## HgAl2S4 (I-4)
r²SCAN, of the electrons alone, at long wavelengths results
birefringence: 0.088
refractive index: 2.293

## NdScO3 (Pnma)
PBE0, of the electrons alone, at long wavelengths results
birefringence: 0.048
refractive index: 2.054
experiment: NdScO3 (Pnma): refractive index 2.15 (film, ellipsometry at 400 nm)

## Ca2DyTaO6 (P21/c)
r²SCANh, of the electrons alone, at long wavelengths results
birefringence: 0.023
refractive index: 1.977

## Na7SbO6 (R3)
r²SCANh, of the electrons alone, at long wavelengths results
birefringence: 0.012
refractive index: 1.666

## chalcopyrite MgSnP2
HSEsol, of the electrons alone, at long wavelengths results
birefringence: 0.088
refractive index: 2.803

## NiWO4 (P2/c)
HSE06, on the structure from r²SCAN+U, of the electrons alone, at long wavelengths results
birefringence: 0.129
refractive index: 2.223

## FeSb3(PO4)6 (R3)
HSE06, on the structure from r²SCAN+U, of the electrons alone, at long wavelengths results
birefringence: 0.013
refractive index: 1.663

## SrFeTeO6 (C2)
PBEsol+U, on the structure from r²SCAN, of the electrons alone, at long wavelengths results
birefringence: 0.668
refractive index: 2.273

## ordered In1.5Ga0.5O3 (Ia-3)
r²SCAN, of the electrons alone, at long wavelengths results
birefringence: 0.000
refractive index: 2.070

## Ba5Ta4O15 (P-3m1)
HSE06, of the electrons alone, at long wavelengths results
birefringence: 0.103
refractive index: 2.042

## Zn3BeS4 (I-42m)
r²SCANh, of the electrons alone, at long wavelengths results
birefringence: 0.005
refractive index: 2.264

## Al5As3S3 (Cm)
HSEsol, of the electrons alone, at long wavelengths results
birefringence: 0.059
refractive index: 2.518

## Mg3MnTe4 (I-42m)
HSE06, on the structure from r²SCAN, of the electrons alone, at long wavelengths results
birefringence: 0.000
refractive index: 2.280

## ordered Mg0.125Zn0.875O (P3m1)
r²SCAN, of the electrons alone, at long wavelengths results
birefringence: 0.013
refractive index: 2.011

## Ba(SCN)Cl (P21/m)
r²SCANh, of the electrons alone, at long wavelengths results
birefringence: 0.290
refractive index: 1.776

## AgBC4N4 (P-43m)
r²SCAN, of the electrons alone, at long wavelengths results
birefringence: 0.000
refractive index: 1.561

## SrLaFeSnO6 (Pc)
HSE06, on the structure from r²SCAN+U, of the electrons alone, at long wavelengths results
birefringence: 0.017
refractive index: 2.110

## ZrMoO5 (Pnma)
r²SCANh, of the electrons alone, at long wavelengths results
birefringence: 0.208
refractive index: 1.929

## CsCuO (Cmcm)
r²SCAN, of the electrons alone, at long wavelengths results
birefringence: 0.530
refractive index: 1.952

## SrSi6N8 (Imm2)
r²SCAN, of the electrons alone, at long wavelengths results
birefringence: 0.054
refractive index: 2.072

## In2Ge2O7 (Fd-3m)
r²SCANh, of the electrons alone, at long wavelengths results
birefringence: 0.000
refractive index: 2.015

## MgTe2O5 (Pbcn)
PBE0, of the electrons alone, at long wavelengths results
birefringence: 0.104
refractive index: 1.963

## ilmenite NaBiO3
r²SCANh, of the electrons alone, at long wavelengths results
birefringence: 0.340
refractive index: 1.938

## Pb2ZrTiO6 (I4mm)
r²SCANh, of the electrons alone, at long wavelengths results
birefringence: 0.042
refractive index: 2.381
experiment: PbZr0.5Ti0.5O3 (alloy, P4mm): refractive index 2.54 (film, ellipsometry at 633 nm)